| Crystal | Symmetry | System | experiment | Functional | Remark | Result |
|---|---|---|---|---|---|---|
| CuIn | Pm-3m | - | - | DFT (LDA) | doubtful | mean Fermi velocity 11.46 10⁵ m/s |
| YPb3 | Pm-3m | - | - | DFT-PBEsol | - | mean Fermi velocity 6.123 10⁵ m/s; shear modulus (Hill average) 13.02 GPa; Young's modulus (Hill average) 36.31 GPa; elastic constant C11 64.45 GPa; elastic constant C12 53.87 GPa; elastic constant C44 23.41 GPa |
| AgBiSe2 | P4/mmm | - | - | rSCAN | doubtful | mean Fermi velocity 3.556 10⁵ m/s |
| AgZn | P4/mmm | Cmmm symmetry prior to relaxation | - | revPBE+D3(BJ) | doubtful | mean Fermi velocity 14.40 10⁵ m/s |
| Co2NF | R3m | - | - | PBE+U | - | mean Fermi velocity 3.204 10⁵ m/s; largest spin moment on one atom 2.081 μB |
| CsCl-type PdCu | - | - | - | WC | - | mean Fermi velocity 4.020 10⁵ m/s; shear modulus (Hill average) 46.32 GPa; Young's modulus (Hill average) 127.5 GPa; elastic constant C11 189.8 GPa; elastic constant C12 162.3 GPa; Poisson's ratio (Hill average) 0.376 |
| L12 NaPb3 | - | - | - | LDA (VWN) | doubtful | mean Fermi velocity 5.961 10⁵ m/s |
| MnTe | P63/mmc | (11-20) plane strained biaxially by +0.5% | MnTe (P63/mmc): ordered moment 4.62 μB (for Mn, at 2 K, by neutron diffraction, on a single crystal) | DFT-PBEsol | - | mean Fermi velocity 3.265 10⁵ m/s; largest spin moment on one atom 3.598 μB; energy relative to the unstrained cell -0.017 meV/atom; mean in-plane stress, positive in tension 0.384 GPa |
| AgF | Fm-3m | on the lattice of NaF | - | BLYP | - | mean Fermi velocity 2.196 10⁵ m/s; elastic constant C11 228.4 GPa; elastic constant C12 118.5 GPa; elastic constant C44 -13.78 GPa |
| NaPb | P4/mmm | - | - | DFT-PBEsol | doubtful | mean Fermi velocity 10.51 10⁵ m/s |